optB88-vdW predicts that Li [Im-3m] has a bulk modulus of 14 GPa. In the lab, Li (Im-3m) shows a bulk modulus of 11.6 GPa (bcc, 298 K).
SCAN, Reuss's bound, as under hydrostatic pressure gives α-germanium telluride [R3m] a bulk modulus of 39 GPa. Experimentally, it has a bulk modulus of 38.7 GPa (rhombohedral, ceramic, 300 K, derived from ultrasonic sound velocities).